{"formula": "BiVO4", "sg": "I-4m2", "case": "at 5 GPa", "xc": "DFT-PBE", "D(E) averaged from about 0.2 eV below to about 0.2 eV above E_F [states/eV per atom]": 0.078}
{"formula": "Ga2InLuO6", "sg": "P-3m1", "xc": "rSCAN", "theoretical E_g (direct) [eV]": 2.417}
{"formula": "AgScF4", "sg": "R-3m", "xc": "optB88-vdW", "average volume per atom [Å3/atom]": 13}
{"formula": "PtFeMn2", "sg": "P4/mmm", "xc": "SevenNet-0 (machine-learned potential)", "compression modulus [GPa]": 101}
{"formula": "MoLi6O6", "sg": "R-3", "xc": "DFT-PBEsol", "theoretical energy band gap [eV]": 2.5}
{"formula": "HgZnSe2", "sg": "P3m1", "xc": "PBE0", "theoretical E_g (direct) [eV]": 1.039}
{"formula": "Al2Nb3Ti3C4", "sg": "P-3m1", "case": "biaxial ε_∥ = -1%, (0001) plane", "xc": "DFT-r2SCAN", "lattice strain perpendicular to the (0001) planes [%]": 0.599}
{"formula": "LaOI", "sg": "P4/nmm", "experimental value": "band gap 4.82 eV (powder, diffuse reflectance)", "xc": "HSE06@PBE", "theoretical E_g (direct) [eV]": 5.129}
{"formula": "VZr3Hf2N6", "sg": "C2", "xc": "DFT-PBEsol", "D(E) averaged from about 0.4 eV below to about 0.4 eV above E_F [states/eV per atom]": 0.384}
{"formula": "BiSnSbTe4", "sg": "R3m", "xc": "rVV10", "remark": "doubtful: the gap is so narrow that the bands may be inverted", "harmonic average of the effective mass of holes over crystal directions [m_0]": 0.080}
{"formula": "Zn2STe", "sg": "P-4m2", "case": "biaxial ε_∥ = -2.25%, (110) plane", "xc": "DFT-PBE", "remark": "without LO-TO splitting", "maximum zone-center phonon frequency (no LO-TO splitting) [cm-1]": 254}
{"formula": "WMo2N3", "sg": "P-3m1", "xc": "MACE-MPA-0 (machine-learned potential)", "enthalpy of formation [eV atom⁻¹]": -0.3}